Simulation summary

Compound & Space group & Case & experiment & Functional & Result \\
\hline
Cu$_{2}$Ta$_{3}$ & P$\bar{3}$m1 & - & - & r2SCAN & volumetric mass density 13.41 g/cc; nearest-neighbor distance averaged over all atoms 2.599 Å; lattice parameter a 4.258 Å; c 5.284 Å; average distance from the Ta site to its first coordination shell 2.790 Å \\
Mg$_{2}$Pd$_{2}$Sn & Immm & - & - & r2SCAN & volumetric mass density 6.758 g/cc; nearest-neighbor distance averaged over all atoms 2.691 Å; lattice parameter a 4.390 Å; lattice constant b 5.605 Å; c 7.593 Å; mean bond length between the Sn site and its 4 nearest neighbours 2.643 Å \\
Cs$_{2}$PdTe$_{2}$ & Immm & - & - & r2SCAN & volumetric mass density 5.337 g/cc; nearest-neighbor distance averaged over all atoms 3.145 Å; lattice parameter a 4.096 Å; lattice constant b 8.430 Å; c 11.31 Å; mean bond length between the Te site and its 2 nearest neighbours 2.678 Å \\
Mg$_{5}$Sb$_{4}$Sr & P$\bar{3}$m1 & - & - & r2SCAN & volumetric mass density 4.087 g/cc; nearest-neighbor distance averaged over all atoms 2.928 Å; lattice parameter a 4.646 Å; c 15.13 Å; average distance from the Sb site to its first coordination shell 2.940 Å \\
SSe$_{2}$TeZn$_{4}$ & Pmm2 & - & - & r2SCAN & volumetric mass density 5.174 g/cc; nearest-neighbor distance averaged over all atoms 2.422 Å; lattice parameter a 4.042 Å; lattice constant b 8.097 Å; c 5.679 Å; average nearest-neighbor distance around Zn (CN = 4) 2.475 Å \\
InRh$_{2}$Y$_{2}$ & Immm & - & - & r2SCAN & volumetric mass density 7.786 g/cc; nearest-neighbor distance averaged over all atoms 2.777 Å; lattice parameter a 4.394 Å; lattice constant b 5.889 Å; c 8.215 Å; mean bond length between the Rh site and its 10 nearest neighbours 2.945 Å \\
Al$_{3}$CuSi$_{2}$Zr$_{3}$ & P$\bar{6}$2m & - & - & r2SCAN & volumetric mass density 5.283 g/cc; nearest-neighbor distance averaged over all atoms 2.581 Å; lattice parameter a 6.737 Å; c 3.793 Å; mean bond length between the Si site and its 9 nearest neighbours 2.734 Å \\
I$_{2}$O$_{2}$Sn$_{3}$ & C2/m & - & - & r2SCAN+rVV10 & volumetric mass density 5.647 g/cc; nearest-neighbor distance averaged over all atoms 2.467 Å; lattice parameter a 11.61 Å; lattice constant b 3.838 Å; c 8.528 Å; angle β between the conventional lattice vectors a and c 96.62 degrees \\
TiPdSn & P63/mmc & - & - & r2SCAN & volumetric mass density 8.646 g/cc; nearest-neighbor distance averaged over all atoms 2.725 Å; lattice parameter a 4.582 Å; c 5.768 Å; mean bond length between the Sn site and its 11 nearest neighbours 2.889 Å \\
TiRu2Ni & P4/mmm & - & - & r2SCAN & volumetric mass density 9.768 g/cc; nearest-neighbor distance averaged over all atoms 2.635 Å; lattice parameter a 3.780 Å; c 3.672 Å; mean bond length between the Ti site and its 12 nearest neighbours 2.648 Å \\
GaLaSi$_{2}$ & P$\bar{3}$m1 & - & - & r2SCAN & volumetric mass density 5.079 g/cc; nearest-neighbor distance averaged over all atoms 2.634 Å; lattice parameter a 4.189 Å; c 11.40 Å; mean bond length between the Ga site and its 4 nearest neighbours 2.500 Å \\
Pb2BeSSe2 & Imm2 & - & - & PBEsol & volumetric mass density 7.525 g/cc; nearest-neighbor distance averaged over all atoms 2.624 Å; lattice parameter a 3.738 Å; lattice constant b 5.803 Å; c 12.48 Å; mean bond length between the Be site and its 6 nearest neighbours 2.576 Å \\
Ag$_{3}$AsS$_{4}$ & Pmn2$_{1}$ & - & a = 7.801, b = 6.973, c = 6.567 Å (diffraction, on the paper's own axes) & HSE06 & volumetric mass density 4.742 g/cc; nearest-neighbor distance averaged over all atoms 2.321 Å; lattice parameter a 7.919 Å; lattice constant b 6.993 Å; c 6.661 Å; average nearest-neighbor distance around As (CN = 4) 2.187 Å \\
Ca$_{2}$SiZn & Amm2 & - & - & r2SCAN & volumetric mass density 2.860 g/cc; nearest-neighbor distance averaged over all atoms 2.793 Å; lattice parameter a 4.190 Å; lattice constant b 4.412 Å; c 10.90 Å; mean bond length between the Zn site and its 2 nearest neighbours 2.472 Å \\
CdRbSb & P6$_{3}$/mmc & - & - & HSE06 & volumetric mass density 4.659 g/cc; nearest-neighbor distance averaged over all atoms 3.187 Å; lattice parameter a 4.854 Å; c 11.17 Å; mean bond length between the Rb site and its 12 nearest neighbours 3.956 Å \\
MgO$_{6}$Si$_{2}$Zn & I222 & - & - & r2SCAN & volumetric mass density 2.878 g/cc; nearest-neighbor distance averaged over all atoms 1.682 Å; lattice parameter a 5.455 Å; lattice constant b 9.438 Å; c 10.84 Å; average nearest-neighbor distance around Zn (CN = 4) 1.944 Å \\
Al$_{2}$Bi$_{2}$GaP & Imm2 & - & - & PBEsol & volumetric mass density 5.766 g/cc; nearest-neighbor distance averaged over all atoms 2.498 Å; lattice parameter a 4.270 Å; lattice constant b 12.80 Å; c 6.033 Å; mean bond length between the Bi site and its 4 nearest neighbours 2.724 Å \\
Cu$_{2}$Nb & Immm & - & - & r2SCAN & volumetric mass density 8.858 g/cc; nearest-neighbor distance averaged over all atoms 2.612 Å; lattice parameter a 2.631 Å; lattice constant b 3.957 Å; c 7.922 Å; mean bond length between the Cu site and its 12 nearest neighbours 2.689 Å \\
IrRh$_{2}$V & P4/mmm & - & - & r2SCAN & volumetric mass density 13.75 g/cc; nearest-neighbor distance averaged over all atoms 2.666 Å; average nearest-neighbor distance around Ir (CN = 12) 2.677 Å; average nearest-neighbor distance around Rh (CN = 12) 2.677 Å \\
NbPtS$_{2}$Se$_{2}$ & P$\bar{3}$m1 & - & - & r2SCAN+D3(BJ) & volumetric mass density 6.778 g/cc; nearest-neighbor distance averaged over all atoms 2.494 Å; lattice parameter a 3.543 Å; c 11.50 Å; mean bond length between the Nb site and its 6 nearest neighbours 2.509 Å \\
GePd$_{2}$Pt$_{2}$ & Pm & - & - & r2SCAN & volumetric mass density 14.09 g/cc; nearest-neighbor distance averaged over all atoms 2.487 Å; average nearest-neighbor distance around Pd (CN = 2) 2.490 Å; average nearest-neighbor distance around Pt (CN = 2) 2.493 Å \\
Ag$_{2}$AsPSr$_{2}$ & P$\bar{6}$m2 & - & - & r2SCAN & volumetric mass density 5.699 g/cc; nearest-neighbor distance averaged over all atoms 2.823 Å; lattice parameter a 4.474 Å; c 8.349 Å; mean bond length between the Ag site and its 3 nearest neighbours 2.583 Å \\
V2Pt2S6TeSe & Cm & - & - & r2SCAN+D3(BJ) & volumetric mass density 6.289 g/cc; nearest-neighbor distance averaged over all atoms 2.357 Å; lattice parameter a 11.50 Å; lattice constant b 7.029 Å; c 7.924 Å; angle β between the conventional lattice vectors a and c 132.7 degrees \\
RhRu2Al3 & P4/mmm & - & - & r2SCAN & volumetric mass density 8.075 g/cc; nearest-neighbor distance averaged over all atoms 2.570 Å; lattice parameter a 2.976 Å; c 8.960 Å; mean bond length between the Ru site and its 8 nearest neighbours 2.570 Å \\
Br$_{7}$RbSc$_{2}$ & Cmmm & - & - & r2SCAN & volumetric mass density 3.834 g/cc; nearest-neighbor distance averaged over all atoms 2.811 Å; lattice parameter a 8.616 Å; lattice constant b 13.97 Å; c 5.288 Å; average distance from the Br site to its first coordination shell 2.985 Å \\
BeTe$_{4}$Zn$_{3}$ & P$\bar{4}$3m & +3% biaxial strain in the (001) plane & - & r2SCAN & volumetric mass density 5.350 g/cc; nearest-neighbor distance averaged over all atoms 2.570 Å; minimum distance from Be to its nearest neighbors 2.513 Å; longest center-to-vertex distance in the Be coordination polyhedron 2.513 Å; strain component in the direction normal to (001) -3.123 % \\
C$_{2}$Sc$_{3}$ & R$\bar{3}$c & - & - & r2SCAN & volumetric mass density 3.462 g/cc; nearest-neighbor distance averaged over all atoms 2.282 Å; lattice parameter a 5.724 Å; c 16.12 Å; mean bond length between the Sc site and its 4 nearest neighbours 2.318 Å \\
CaO$_{4}$Ra$_{3}$ & Cmmm & - & - & r2SCAN & volumetric mass density 7.704 g/cc; nearest-neighbor distance averaged over all atoms 2.651 Å; lattice parameter a 7.806 Å; lattice constant b 11.00 Å; c 3.925 Å; mean bond length between the Ca site and its 6 nearest neighbours 2.627 Å \\
CuInSb & Fmmm & - & - & PBEsol & volumetric mass density 8.232 g/cc; nearest-neighbor distance averaged over all atoms 2.794 Å; lattice parameter a 5.318 Å; lattice constant b 9.256 Å; c 9.840 Å; mean bond length between the Cu site and its 10 nearest neighbours 2.821 Å \\
SbTiZr & I4mm & - & - & r2SCAN & volumetric mass density 7.072 g/cc; nearest-neighbor distance averaged over all atoms 2.963 Å; lattice parameter a 3.638 Å; c 9.254 Å; mean bond length between the Zr site and its 10 nearest neighbours 3.030 Å \\
KSTeY & R3m & - & - & r2SCAN & volumetric mass density 3.870 g/cc; nearest-neighbor distance averaged over all atoms 3.012 Å; lattice parameter a 4.216 Å; c 24.05 Å; mean bond length between the K site and its 7 nearest neighbours 3.450 Å \\
La2FeMo3C4 & C222 & - & - & r2SCAN & volumetric mass density 7.546 g/cc; nearest-neighbor distance averaged over all atoms 2.234 Å; lattice parameter a 5.113 Å; lattice constant b 11.26 Å; c 5.119 Å; average nearest-neighbor distance around Fe (CN = 4) 1.985 Å \\